β-quartz SiO2, uniaxial strain ∥ [11-20]: +1%; DFT (PBEsol); calculated smallest direct gap: 5.729 eV; vs experiment: unstrained SiO2 (P42/mnm): optical gap 8.75 eV (single crystal, 290 K, optical absorption threshold)
Ge4SSe2Te (space group Pm), +1.5% axial strain along [100] at fixed cross-section; PBE0@PBE; calculated smallest direct gap: 1.964 eV
beta-GaSe (space group P6_3/mmc); PET-MAD-S 1.6 (machine-learned potential) (remark: doubtful: it includes the strain energy of another functional's geometry); formation enthalpy: -0.7 eV atom⁻¹; vs experiment: GaSe (P-6m2): formation enthalpy -159 kJ/mol (298 K)
Ge3Si3N8 (space group Pm); GLLB-SC; calculated smallest direct gap: 5.279 eV
V2ZrTi2N5 (space group Cm); PET-OMat-S (machine-learned potential); bulk modulus B: 246 GPa
BaHfSbBi (space group R3m); DFT (PBE); formation enthalpy: -0.6 eV atom⁻¹
TaAs (space group I41md), +1.6% biaxial strain in the (001) plane; DFT (PBEsol) (remark: without LO-TO splitting); ω_max(Γ): 255 cm-1; vs experiment: unstrained TaAs (non-centrosymmetric body-centred tetragonal, I41md): highest zone-centre phonon 260.9 cm⁻¹ (single crystal, 300 K, polarized Raman scattering)
Na2Hf3Cl8 (space group R3m), ε_biax = +1.5% in the (11-20) plane; rev-vdW-DF2; calculated bandgap energy: 0.2 eV
rock-salt GaN (space group Fm-3m); DFT (PBE) (remark: without LO-TO splitting); ω_max(Γ): 207 cm-1; vs experiment: GaN (F-43m): highest zone-centre phonon 552 cm⁻¹
GaAlAs2 (space group P2/m); DFT (PBEsol); ρ: 4.372 g/cm3; ⟨dNN⟩: 2.467 Å; unit cell dimension a: 6.953 Å; lattice parameter b: 4.018 Å; c: 7.094 Å; angle β between the conventional lattice vectors a and c: 109.1 °
LiGaSe2 (space group Ama2); DFT (PBE); conduction-band effective mass: 0.15 m_e
BaLuO2I (space group Cmcm); hybrid DFT (HSE06); calculated smallest direct gap: 4.151 eV
Sr2NbRuO6 (space group I4/m); optB86b-vdW; mean density of states in a window of roughly ±0.2 eV centred on EF: 0.345 states/eV per atom; spin polarization ratio near the Fermi energy: -72.59 %; largest on-site spin moment: 0.745 μB
SnSiO4 (space group P6_3), at 12 gigapascals; PBE0@PBE; calculated smallest direct gap: 5.684 eV
MgGeN2 (space group P3m1); GW (G₀W₀@PBE); calculated smallest direct gap: 0.792 eV; vs experiment: MgGeN2 (Pna21): band gap 4.28 eV (film, optical transmittance)
Cu2MnPbS4 (space group I-42m); DFT (PBE); net spin moment: 0.4 μB per atom
FePt2Ni (space group Cmmm), ε_biax = +1% in the (001) plane; DFT (PBEsol); calculated bandgap energy: 0.0 eV
MgZnGeSb2 (space group P-6m2); DFT (r2SCAN); ρ: 5.100 g/cm3; ⟨dNN⟩: 2.659 Å; unit cell dimension a: 4.250 Å; c: 16.89 Å; mean distance between the magnesium site and the 9 closest atoms: 3.222 Å
CoPd3GeSi3 (space group Pm); DFT (PBEsol); ρ: 7.909 g/cm3; ⟨dNN⟩: 2.369 Å; unit cell dimension a: 5.497 Å; lattice parameter b: 3.365 Å; c: 6.073 Å; angle β between the conventional lattice vectors a and c: 90.13 °
rock-salt CeTe, ε_biax = +0.75% in the (001) plane; CHGNet 0.3.0 (machine-learned potential); total energy per atom referenced to zero strain: 1.340 meV/atom; direction-averaged in-plane stress σip (positive for tension): 0.890 GPa
GeSb2Se2Te2 (space group R-3m); DFT (r2SCAN); mean atomic volume: 27 Å^3/atom
Hf2NbMoC4 (space group R3m); DFT-LDA; mean density of states in a window of roughly ±0.2 eV centred on EF: 0.327 states/eV per atom
Nb5Pt3Si8 (space group Pm); PET-OMAD-S (machine-learned potential) (remark: without LO-TO splitting); ω_max(Γ): 451 cm-1
Hf3S4Se2, two-dimensional crystal; HSE06@PBE; calculated bandgap energy: 1.8 eV